DFT results

Within PBE, Hf2KO6Sc in Pmm2 is found to have a volume per atom of 14 Å^3/atom.
rock salt silver chloride (4 GPa) was studied in PBEsol, where its volume per atom equals 19 Å^3/atom. As measured, AgCl (Fm-3m) at ambient pressure has a volume of 21.33 Å³/atom (diffraction).
Within WC, NbCrN2 in Pmm2 is found to have a volume per atom of 9 Å^3/atom.
ordered AlP0.5As0.5 in R3m ((0001) plane strained biaxially by -1.5%) was studied in PBEsol, where its static dielectric constant ε_0 equals 11.
N3NbTi2 in Immm ((001) plane strained biaxially by +2.25%, remaining dimensions unchanged) was studied in r²SCAN, where its electronic density of states near the Fermi level (within about 0.2 eV) equals 0.434 states/eV per atom, its E_strain equals 20.64 meV/atom and its average in-plane normal stress (+ tensile, − compressive) equals 14.44 GPa.
Within PBE, ordered Zr0.5Hf0.5Cu in Pmma (4 GPa) is found to have a unit cell dimension a of 4.098 Å, a b-axis length of 3.179 Å, a c of 10.35 Å, a volumetric mass density of 9.770 g/cm³, an average distance from each atom to its closest neighbor of 2.626 Å and a minimum first-shell coordination distance d_min of Hf of 2.728 Å.
ordered WSe0.5Te1.5 in P3m1 was studied in PBE+D3(BJ) (remark: doubtful), where its static dielectric constant ε_0 equals 17.
Within LDA, O6PbSnTi2 in P4/mmm (remark: doubtful) is found to have a hole effective mass (harmonic mean over directions) of 0.402 m0.
ordered In0.5Al0.5P0.5As0.5 in P3m1 was studied in r²SCAN, where its E_f equals -0.5 eV atom⁻¹.
ordered SnW0.5Mo0.5S4 in Pmm2 (uniaxial strain ε = +1.5% along [100]) was studied in PBE+D3(BJ), where its maximum first-shell bond length around molybdenum equals 2.437 Å and its avg. transverse strain ε_T equals -0.251 %.
AlGe2O6Ta in Fm-3m was studied in AM05, where its volume per atom equals 11 Å^3/atom.
ordered In0.75Ga0.25P in R3m (under uniaxial strain of +2% in the [0001] direction, other dimensions fixed) was studied in GFN1-xTB (tight binding), where its E_strain equals 3.957 meV/atom and its uniaxial tensile stress (negative in compression) equals 2.450 GPa.
Within PBEsol, neodymium tantalate (NdTaO4) in P2/c ((010) plane strained biaxially by -2%) (remark: doubtful) is found to have a calculated energy band gap of 0.4 eV.
Within PET-OMat-S (machine-learned potential), MgPSbZn2 in P4mm is found to have an E_f of -0.1 eV atom⁻¹.
SrZrPt4 in F-43m (+1.5% biaxial strain in the (110) plane) was studied in PBEsol, where its volume per atom equals 18 Å^3/atom.
Within HSE06@PBE, hafnium oxide (HfO2) in P42/nmc is found to have a calculated energy band gap of 6.5 eV. In the lab, HfO2 (phase not stated) shows a band gap of 5.8 eV (approximate).
Mg2Si in Fm-3m was studied in HSE06@PBE, where its calculated energy band gap equals 0.6 eV. As measured, it has a band gap of 0.78 eV (antifluorite, indirect, extrapolated to 0 K, electrical measurements).
Within vdW-DF-cx, CdMg2O6Zn3 in Cm (uniaxial strain ε = -2.25% along [001]) is found to have an electron effective mass of 0.21 m0.
Within PET-OMAD-S (machine-learned potential), PbNbO3 in Pm-3m (-3.6% biaxial strain in the (001) plane) is found to have an E_strain of 44.27 meV/atom and an average in-plane normal stress (+ tensile, − compressive) of -16.19 GPa.
Ni2Si2Y in I4/mmm was studied in PBEsol, where its unit cell dimension a equals 3.926 Å, its c equals 9.443 Å, its volumetric mass density equals 5.989 g/cm³ and its average distance from each atom to its closest neighbor equals 2.428 Å. As measured, it has a = 3.959, c = 9.55 Å (diffraction).
BiNaO2 in P4mm (7.5 GPa) was studied in PBE, where its ΔV/V_0 equals -17.62 %.
lanthanum lutetium oxide (LaLuO3) in P-3m1 was studied in MACE-MPA-0 (machine-learned potential), where its E_f equals -3.6 eV atom⁻¹.
Within PET-OMat-S (machine-learned potential), Ca2TiCrO6 in P4/mmm is found to have a lowest ω_opt(Γ) (< 0 if imaginary) of -103.5 cm-1.
PbSe2Zn in P4mm was studied in MACE-MPA-0 (machine-learned potential), where its lowest ω_opt(Γ) (< 0 if imaginary) equals 41.45 cm-1.